Computed values

* Ba2LaO6Sb in No. 148, (0001) in-plane biaxial strain of +2%, no out-of-plane cell relaxation: DFT (r2SCAN) (remark: doubtful) average electron effective mass 0.52 m_e
* PbSe, sheet, +1% uniaxial strain in its plane, at right angles to a shortest lattice vector, other dimensions held: rVV10 average electron effective mass 0.13 m_e
* GeSn3S5Se3 in Pm, +1.6% biaxial strain in the (001) plane: DFT (LDA) (remark: doubtful: the gap is so narrow that the bands may be inverted) average electron effective mass 0.11 m_e
* SSeSn in No. 1, (001) biaxial strain, ε = +0.5%: r²SCAN+D3(BJ) average electron effective mass 0.32 m_e
* AsIn5P4 in No. 8: SCAN average electron effective mass 0.05 m_e
* RbAgI2 in P-3m1, on the lattice of RbAgBr2: DFT (r2SCAN) average electron effective mass 0.47 m_e
* AlInN2 in No. 156, under uniaxial strain of +3% in the [0001] direction, other dimensions fixed: DFT (LDA) average electron effective mass 0.12 m_e
* Ta2O5 in Cmmm: SCAN (remark: doubtful) average electron effective mass 0.43 m_e
* GeHf2O8Si in No. 119, +3% shear deformation between [110] and [001]: DFT (PBE) average electron effective mass 0.61 m_e
* AlGa2InO6 in No. 146: DFT (PBEsol) average electron effective mass 0.23 m_e
* Hf2S6Zr, freestanding sheet: DFT (PBEsol) (remark: doubtful) average electron effective mass 0.43 m_e
* CaSnTi2O6 in P4/mmm: DFT (PBE) (remark: doubtful) average electron effective mass 0.63 m_e
* Ca2F2O in No. 65: GLLB-SC average electron effective mass 0.66 m_e
* GaInO6Zn3 in No. 160: DFT (PBE) average electron effective mass 0.19 m_e; vs experimental value: GaInO6Zn3 (R-3m): electron mass 0.2 m_e (Seebeck coefficient against carrier density)
* F4Sn in No. 139, (001) biaxial strain, ε = +1.6%: rev-vdW-DF2 average electron effective mass 0.59 m_e
* Hf3N8Si3 in No. 174: vdW-DF2 average electron effective mass 0.47 m_e